First-principles data

compound & space group & case & theory & volume per atom [Å3/atom] & experiment \\
\hline
In3GaP4 & Amm2 & - & r²SCAN+D3(BJ)-ATM & 24 & - \\
BeCd4Se3Te2 & Imm2 & - & DFT-LDA & 27 & - \\
La2Mn2O3Te2 & I4/mmm & - & Hartree-Fock & 22 & - \\
Hf3N2O3 & Cmcm & - & GGA-PBEsol & 14 & - \\
Hg2SnSiP4 & I-4 & - & HSE & 23 & - \\
SrMg2Ag4 & I4/mmm & - & DFT-LDA & 20 & - \\
ZnHgSnGeP4 & I-4 & - & PBEsol+D3(BJ) & 22 & - \\
Mo2WRu3Ni6 & C2/m & -1.2% biaxial strain in the (001) plane & r²SCAN & 12 & - \\
carbon dioxide phase I & - & at 4 GPa & DFT-LDA & 10 & CO2 (Pa-3) at ambient pressure: volume 14.82 Å³/atom (150 K, diffraction) \\
InGa5PAs5 & Pmm2 & - & GGA-PBEsol & 23 & - \\
Zr2CuZn & P4/mmm & - & mBEEF & 18 & - \\
HfAuCu4 & F-43m & -1% biaxial strain in the (001) plane & GGA-PBEsol & 13 & - \\
InGaSe2I2 & Cm & +1.5% biaxial strain in the (010) plane & r²SCAN+D3(BJ) & 34 & - \\
Mg2Sc6C & Fm-3m & - & HSE & 22 & - \\
AuAg & R-3m & - & LAK & 19 & - \\
PtAu & P-3m1 & - & DFT-LDA & 16 & - \\